Calculated properties

Task: estimate the r2SCAN result for orthorhombic In8SeSTe6 [Cmm2, #35] (pressure: 3 GPa).
Answer: volume 28.8 Å³/atom

Task: estimate the PBEsol result for CdZn7O8 [Amm2].
Answer: hole mass (harmonic mean over directions) 0.266 m_e

Q: What does PET-OMat-S+D3(BJ) (machine-learned potential) give for In3GaTeSe3 [P3m1]?
A: The bulk modulus is 29 GPa.

Task: estimate the GW (G0W0@PBE) result for orthorhombic Ti2SiGeO8 [Imm2, #44] ((001) plane strained biaxially by -3%).
Answer: computed smallest direct gap 3.215 eV

Task: estimate the PBE result for trigonal Zr3CN2 [P-3m1, #164] ((11-20) plane strained biaxially by +0.75%).
Answer: density of states within about 0.2 eV of the Fermi level 0.313 states/eV per atom

Task: estimate the PBEsol result for trigonal EuCd2P2 [P-3m1, #164] (pressure: 6 GPa).
Answer: largest spin moment on one atom 6.549 μB

Q: What does PBE give for hexagonal PbGe [P6_3/mmc, #194] (pressure: 4.5 GPa)?
A: The computed band gap is 0.00 eV.

Task: estimate the PBE result for Hf2VTiO8 [Pmm2].
Answer: largest spin moment on one atom 1.168 μB

In the lab, BaCl2 (Fm-3m) shows a volume of 32.95 Å³/atom (diffraction).
Q: What does PBE give for cubic BaCl2 [Fm-3m]?
A: The volume is 33.7 Å³/atom.

Task: estimate the PET-OMat-S (machine-learned potential) result for rhombohedral Bi2SbCl [R-3m, #166].
Answer: elastic constant C11 86.81 GPa, elastic constant C12 60.53 GPa, elastic constant C13 27.97 GPa, elastic constant C33 52.93 GPa and elastic constant C44 12.13 GPa

Task: estimate the SCAN result for cubic CoTa2 [Fm-3m, #225].
Answer: density of states within about 0.2 eV of the Fermi level 0.777 states/eV per atom, mean Fermi velocity 3.888 10⁵ m/s, spin polarisation near the Fermi level 41.76 % and largest spin moment on one atom 0.982 μB

Q: What does PET-MAD-S 1.6 (machine-learned potential) give for monoclinic Al5InGa2Sb2As6 [Pm, #6]?
A: The bulk modulus is 61 GPa.

Q: What does optB86b-vdW give for monoclinic HfTi3O8 [C2/m, #12] (uniaxial strain ∥ [001]: +1.5%, transverse dimensions constant)?
A: The hole mass (harmonic mean over directions) is 3.567 m_e.

Q: What does PBEsol give for tetragonal HfZrO4 (HZO) [P-4m2, #115] ((001) plane strained biaxially by +1.2%) (remark: without LO-TO splitting)?
A: The highest zone-center phonon frequency is 645 cm-1.

Q: What does PBE+D3 give for cubic Al3InP4 [P-43m, #215] ((001) plane strained biaxially by +1%, remaining dimensions unchanged) (remark: without LO-TO splitting)?
A: The highest zone-center phonon frequency is 415 cm-1.

Q: What does SevenNet-0 (machine-learned potential) give for CaFe2O4 [Cmcm] (+1% uniaxial strain along [001])?
A: The volume is 11.2 Å³/atom.

When InPS4 (I-4) is measured, the band gap is 3.44 eV.
Task: estimate the HSE03 result for tetragonal InPS4 [I-4, #82].
Answer: computed smallest direct gap 3.352 eV

Task: estimate the revTPSS result for orthorhombic Hf2NiCu [Amm2, #38] (remark: doubtful: it includes the strain energy of another functional's geometry).
Answer: formation energy -0.28 eV/atom

Task: estimate the MACE-MPA-0 (machine-learned potential) result for orthorhombic WGeSi [Cmcm, #63].
Answer: formation energy -0.13 eV/atom

Q: What does HSE06@PBE give for orthorhombic Ga2AlPAs2 [Imm2, #44] (+2.4% [001] uniaxial strain)?
A: The computed band gap is 1.68 eV.

Task: estimate the PET-OMAD-S (machine-learned potential) result for monoclinic CsKGe2Br6 [Pm, #6].
Answer: volume 34.4 Å³/atom

Task: estimate the PBE result for hexagonal SnC (tin carbide) [P-6m2, #187].
Answer: formation energy 1.59 eV/atom

Task: estimate the SevenNet-0 (machine-learned potential) result for MgCuNF [P3m1].
Answer: volume 13.7 Å³/atom

Task: estimate the MACE-MPA-0 (machine-learned potential) result for Li5AgO2S [P4/mmm].
Answer: lowest optical phonon at the zone centre (negative if imaginary) 108.5 cm⁻¹